Calculated properties

According to r²SCAN, SnGe₃ in P6̄m2, no. 187 (ε_biax = +1% in the (0001) plane) has a strain along the (0001) plane normal of -0.423 %.

According to HSE, LaNbO4 in P-4m2 has a calculated minimum direct energy gap of 3.280 eV. When LaNbO4 (C2/c) is measured, the optical gap is 4.35 eV (from a fit that allows for excitons, at an unstated temperature, by diffuse reflectance, on a powder).

According to PBE+D3(BJ), Mo₂WTiSe₆Te₂ in Cm, no. 8 (ε_biax = -1% in the (100) plane) has a lattice parameter a of 26.64 angstrom, a cell length b of 3.303 angstrom, a c lattice constant of 5.792 angstrom, a density of 7.692 g/cm³, an average distance from each atom to its closest neighbor of 2.554 angstrom and a minimum first-shell distance around W of 2.524 angstrom.

According to BLYP, IrCu in P-6m2 has a density of electronic states g(E) within roughly 0.2 eV on either side of the Fermi level of 1.298 states/eV per atom and an average band velocity magnitude at EF of 2.845 10⁵ m/s.

According to PBE+D3(BJ), ZnBeSeTe in P3m1, no. 156 (ε_biax = +0.75% in the (0001) plane) has a mean atomic volume of 22.4 Å^3/atom.

At the GGA-PBEsol level, RuLaBa₂O₆ in C2/m, no. 12 shows a formation enthalpy of -2.46 eV/atom.

According to GGA-PBEsol, AlGa₂PAs₂ in P3m1, no. 156 (ε_biax = +1.5% in the (112̄0) plane) has a reciprocal of the direction-averaged inverse hole effective mass of 0.126 mₑ, a total energy per atom referenced to zero strain of 4.837 meV/atom and a mean in-plane stress (negative in compression) of 2.325 GPa.

At the GGA-PBE level, Co₅Pd in P6̄m2, no. 187 shows a mean atomic volume of 11.7 Å^3/atom.

At the GFN1-xTB (tight binding) level, Co₃RuSi₈ in Cmmm, no. 65 (ε_biax = -1.5% in the (001) plane) shows a total energy per atom referenced to zero strain of 3.798 meV/atom and a mean in-plane stress (negative in compression) of -2.866 GPa.

At the MACE-MPA-0+D3(BJ) (machine-learned potential) level, TaLaMg₂O₆ in C2/m, no. 12 shows a Voigt–Reuss–Hill shear modulus of 45.52 GPa, a Hill-averaged Young's modulus of 122.0 GPa, a Poisson's ratio νH in the Hill approximation of 0.340, a polycrystalline longitudinal sound velocity of 5.746 km s⁻¹, a vt (polycrystal) of 2.828 km s⁻¹ and a Debye temperature from elastic wave velocities of 396.5 K.

According to LDA, GeSi₇ in R3m, no. 160 (ε_biax = +1% in the (0001) plane) has an effective mass of electrons of 0.27 mₑ.

At the LDA level, Ag₇Li in Fm3̄m, no. 225 shows a mean atomic volume of 15.8 Å^3/atom.

At the HSE level, zinc-blende SiGe shows a calculated band-gap energy of 1.12 eV. In the lab, Si0.5Ge0.5 (alloy, amorphous) shows an optical gap of 1.43 eV (film, hydrogenated a-Si,Ge:H, about 50 at.% Ge, magnetron sputtered, Tauc plot).

At the PBE+D3 level, 4H-SiC in P63mc (+3% biaxial strain in the (0001) plane, other dimensions held) shows a reciprocal of the direction-averaged inverse hole effective mass of 0.521 mₑ. When unstrained SiC (4H, P63mc) is measured, the hole mass is 1 m_e (300 K).

According to GGA-PBEsol, Ti₂TaZrSi₄ in Pmmm, no. 47 has a mean atomic volume of 15.3 Å^3/atom.

At the LDA level, Pb₅S₄Se in I4/mmm, no. 139 shows a mean atomic volume of 25.6 Å^3/atom.

At the LDA level, VZr₂N₃ in P6̄m2, no. 187 (at the lattice parameters of Nb₂VN₃) shows a density of electronic states g(E) within roughly 0.2 eV on either side of the Fermi level of 0.511 states/eV per atom.

According to LDA, SnSi₇ in P4̄3m, no. 215 has a bulk modulus B0 of 87 GPa.

According to GGA-PBEsol, hcp Ni in P6₃/mmc, no. 194 has a density of 9.367 g/cm³, an average distance from each atom to its closest neighbor of 2.446 angstrom, a lattice parameter a of 2.446 angstrom, a c lattice constant of 4.016 angstrom and a mean bond length between the Ni site and its 12 nearest neighbours of 2.451 angstrom. Measurements on it find a = 2.495, c = 4.088 Å (α, hcp, 298 K). Measurements on Ni (α) find a density of 8.9 g/cm³ (293 K).

At the vdW-DF-C09 level, NaBrF₆ in R3̄, no. 148 (remark: without LO-TO splitting) shows a highest phonon wavenumber at q = 0 (without LO–TO splitting) of 536 cm⁻¹.

At the GGA-PBE level, a nanosheet of InSbSeTe₂ (remark: doubtful) shows a VBM depth below vacuum of 5.42 eV.

At the GGA-PBE level, VTiP₂ in Imm2, no. 44 shows a mean atomic volume of 14.5 Å^3/atom.

According to GGA-PBEsol, Cr₆YGe₆ in P6/mmm, no. 191 (-0.5% uniaxial deformation along [0001]) has a calculated band-gap energy of 0.00 eV. Measurements on unstrained Cr6YGe6 (P6/mmm) find a band gap of 0 eV (a metal, no gap).

At the GGA-PBEsol level, a nanosheet of TeMoO₆ (at the lattice parameters of WMoO₆) (remark: without LO-TO splitting) shows a highest phonon wavenumber at q = 0 (without LO–TO splitting) of 1027 cm⁻¹.